Computed values

At the r2SCAN meta-GGA level, CoF2 [P42/mnm] shows a largest atomic moment of 2.59 μB, a magnetisation of 0.00 T and a lead of parallel spins over the best other order of -15.9 meV per magnetic atom. In the lab, CoF2 (P42/mnm) shows an ordered moment of 2.57 μB (for Co, at a low temperature).
At the r2SCAN meta-GGA level, Ir$_{2}$Mo [Immm, orthorhombic] shows a net magnetic moment of 0.00 μB/atom.
According to DFT (PBE), SnKAs [P6$_{3}$mc, hexagonal] has a density of 3.94 g/cm³, an energy above competing phases of -40 meV/atom and a cohesive energy of 2.74 eV/atom.
At the HSE06 hybrid DFT level, wurtzite LiCl shows a theoretical least direct gap of 7.35 eV. Experiment gives LiCl (Fm-3m) an optical gap of 8.6 eV (lowest absorption peak).
At the r2SCAN meta-GGA level, Au$_{7}$Rb$_{3}$ [Cmmm, orthorhombic] shows a density of 9.85 g/cm³, an energy above competing phases of -24 meV/atom, a cohesive energy of 2.93 eV/atom and a states at Fermi level of 0.21 per eV per atom.
At the r2SCAN meta-GGA level, Rh$_{6}$MgCa$_{3}$B$_{2}$ [R$\bar{3}$m, rhombohedral] shows a density of 6.78 g/cm³, an energy above competing phases of 12 meV/atom, a cohesive energy of 4.96 eV/atom and a states at Fermi level of 0.55 per eV per atom.
According to r2SCAN meta-GGA, ZrScN$_{2}$ [P4/mmm, tetragonal] has a theoretical band gap of 0.00 eV.
According to r2SCAN+rVV10, KLaVO4 [P21/m] has a formation energy of -2.85 eV/atom.